Calculated properties

HfSbTe<sub>4</sub> [C2/m, monoclinic], nanosheet, 2-layer; HSE03; calculated band gap 0.00 eV
BaCaPb [P4/nmm, tetragonal]; r2SCAN+rVV10; calculated band gap 0.44 eV
V<sub>3</sub>Mo (001) [Cmcm, orthorhombic], film 4.3 angstroms in thickness; r²SCAN; calculated band gap 0.00 eV
Co<sub>5</sub>Pd (110) [P4/mmm, tetragonal], film 7.2 angstroms in thickness; PBEsol; calculated band gap 0.00 eV
BaZrN<sub>2</sub>, (100) slab, thickness: approx. 10 Å; HSE06; calculated band gap 1.97 eV
AgTl<sub>3</sub>Te<sub>2</sub> (100) [P2<sub>1</sub>/c, monoclinic], film 9.9 angstroms in thickness; HSE06; calculated band gap 1.14 eV
RaSb<sub>2</sub>O<sub>6</sub> (10-11) [P-31m, trigonal], film 11.0 angstroms in thickness; HSE06; calculated band gap 4.14 eV
Ta<sub>4</sub>Al<sub>2</sub>CN (11-20) [P-3m1, trigonal], film 6.0 angstroms in thickness; HISS; calculated band gap 0.00 eV
NaCaInF<sub>6</sub> [P3, trigonal]; HSE06; calculated band gap 6.72 eV
Fe<sub>3</sub>Co<sub>4</sub>, (001) slab, t<sub>film</sub> ≈ 10 Å, surface ∥ parent {100}_cubic, outermost Co → Mn; PBEsol+DMFT; calculated band gap 0.00 eV
rubidium calcium trifluoride (100) [P4/mbm, tetragonal], film 12.5 angstroms in thickness; HISS; calculated band gap 8.50 eV [experiment: bulk RbCaF3 (Pm-3m): band gap 10.9 eV]
PdZn3 [Pm-3m], (111) surface, 8.8 Å film; HSE06; calculated band gap 0.00 eV
KScS<sub>2</sub> [R-3m, rhombohedral]; PBEsol; calculated band gap 1.63 eV
MgGa<sub>2</sub>SnAs<sub>4</sub> [I-42m, tetragonal]; r²SCAN; calculated band gap 0.77 eV
La<sub>2</sub>Y<sub>2</sub>Al<sub>3</sub>Ga [P-4m2, tetragonal]; revTPSS; calculated band gap 0.00 eV
InSnBr<sub>3</sub> (10-10) [R-3, rhombohedral], film 4.5 angstroms in thickness; HSE06; calculated band gap 3.62 eV
MgTiZn2 [Fm-3m], (110) surface, 8.9 Å film; HSE06; calculated band gap 0.00 eV
BaPdInSn<sub>2</sub> (100) [I4mm, tetragonal], film 4.8 angstroms in thickness; PBEsol; calculated band gap 0.00 eV
LaScC (010) [Pmmn, orthorhombic], film 4.6 angstroms in thickness; HSE06; calculated band gap 0.00 eV
Cu<sub>2</sub>GeSeTe<sub>2</sub> (100) [Imm2, orthorhombic], film 4.2 angstroms in thickness; HSE12s; calculated band gap 1.54 eV
VFeGa, (110) slab, thickness: approx. 10 Å; vdW-DF2; calculated band gap 0.00 eV
HfPtPd2 [Cmcm], (001) surface, 6.9 Å film; HSE06; calculated band gap 0.00 eV
WCo<sub>3</sub>, (100) slab, thickness ≈ 8 Å, indexed as {0001} in the underlying hexagonal cell, Cu substituted for the outermost Co; HSE06; calculated band gap 0.00 eV
MgGa<sub>2</sub>Se<sub>2</sub>Te<sub>2</sub> [C2, monoclinic]; DD-r2SCANH; calculated band gap 2.59 eV
Ca<sub>2</sub>AsH (001) [P4/nmm, tetragonal], film 8.1 angstroms in thickness; HSE06; calculated band gap 2.06 eV
cadmium(II) oxide (111) [Pm-3n, cubic], film 7.2 angstroms in thickness; r2SCAN+rVV10; calculated band gap 1.27 eV [experiment: bulk CdO (Fm-3m): optical gap 2.1 eV (mostly optical data, may exceed electronic gap)]
RhPt2Ni2Al5 [P4/mmm], (110) surface, 6.2 Å film; HSE06; calculated band gap 0.00 eV
BaCaCdPAs (100) [Cmc2<sub>1</sub>, orthorhombic], film 8.7 angstroms in thickness; PBEsol; calculated band gap 0.82 eV
Sc2CrF8 [C2/m]; PBEsol+DMFT; calculated band gap 3.07 eV
Ti4CrGe3 [I4/mcm], (101) surface, 8.8 Å film; HSE06; calculated band gap 0.00 eV
Ca<sub>3</sub>Ga<sub>2</sub>Ge<sub>2</sub> (100) [Immm, orthorhombic], film 10.1 angstroms in thickness; HSE06; calculated band gap 0.00 eV
CuAl<sub>2</sub>Se<sub>4</sub> [I-42m, tetragonal]; LDA; calculated band gap 0.00 eV